Calculated properties

We ran HSE on Rh4CuZnGa2 (space group P4/mmm) and found that its average DOS within approximately ±0.2 eV of the Fermi level is 0.273 states/eV per atom.
When C4H3BrN2 (space group No. 14) is calculated with HSE06+D3(BJ), the calculated bandgap energy is 4.55 eV.
When hexagonal SrNiO3 (space group P63/mmc) is calculated with HISS, the conduction-band effective mass is 1.27 m_0.
When Cs2Li4ReO6 (space group No. 164) is calculated with r²SCAN (remark: doubtful: two programs disagree under PBEsol), the highest spin moment of any atom is 0.441 Bohr magnetons.
We ran GAM on TaMnCoAl (space group No. 216) (+0.8% biaxial strain in the (110) plane) and found that its cell volume per atom is 13.1 Å3/atom.
We ran MACE-MPA-0 (machine-learned potential) on MnS (space group P63/mmc) and found that its cell volume per atom is 16.9 Å3/atom. Experiment gives MnS (F-43m) a volume of 21.95 Å³/atom (diffraction).
We ran SevenNet-l3i5 (machine-learned potential) on Au12Pb3Sb (space group No. 42) and found that its formation energy is -0.02 eV atom⁻¹.
When gamma-trisilicon tetranitride (-1.5% biaxial strain in the (111) plane) is calculated with r²SCAN, the threshold energy for strong absorption (10 per micrometer) is 6.669 eV, the R(589 nm) is 14.18 %, the refractive index at a wavelength of 589 nm is 2.208, the extinction coefficient at 589 nm is 0.000, the refractive index at a wavelength of 193 nm is 2.711 and the extinction coefficient at 193 nm is 0.089. In the lab, unstrained Si3N4 (amorphous) shows a refractive index of 2.05 (298 K).
We ran r²SCAN on Ta2Nb2SiC2 (space group No. 160) and found that its average DOS within approximately ±0.2 eV of the Fermi level is 0.594 states/eV per atom.
We ran r²SCAN on cubic perovskite lanthanum indium oxide and found that its threshold energy for strong absorption (10 per micrometer) is 3.745 eV, its R(589 nm) is 15.39 %, its refractive index at a wavelength of 589 nm is 2.292, its extinction coefficient at 589 nm is 0.000, its refractive index at a wavelength of 193 nm is 1.897 and its extinction coefficient at 193 nm is 1.421.
When WTi2Mo2C5 (space group No. 160) (-3.6% biaxial strain in the (0001) plane, other dimensions held) is calculated with PET-OMat-S (machine-learned potential), the ΔE vs. the undeformed cell is 59.07 meV/atom and the average of the two in-plane principal stresses (tension taken as positive) is -27.75 GPa.
We ran GGA-PBEsol on CoPt2Zn (space group No. 99) and found that its element-resolved orbital moment for the most magnetic element is 0.049 Bohr magnetons.
When ZnLuAlTe4 (space group No. 82) is calculated with AM05, the directional harmonic mean hole mass ⟨1/m_h*⟩⁻¹ is 1.587 m_0.
We ran SOGGA on LiSnCl3 (lithium trichlorostannate) (space group No. 6) and found that its directional harmonic mean hole mass ⟨1/m_h*⟩⁻¹ is 2.272 m_0, its VRH shear modulus G is 5.20 GPa, its VRH-averaged elastic modulus E is 13.86 GPa, its polycrystalline Poisson's ratio ν (Hill average) is 0.332 and its isotropic aggregate V_P is 2.697 km/s.
We ran r²SCAN-L on Ta4FeIr3 (space group No. 139) (on the lattice of Hf4FeIr3) and found that its total magnetic moment per atom is 0.26 Bohr magnetons per atom.
When Al2Se3 (space group Pna21) is calculated with evGW0@r²SCAN, the calculated bandgap energy is 2.06 eV. In the lab, Al2Se3 (defect wurtzite, P63mc) shows a band gap of 3.1 eV (300 K).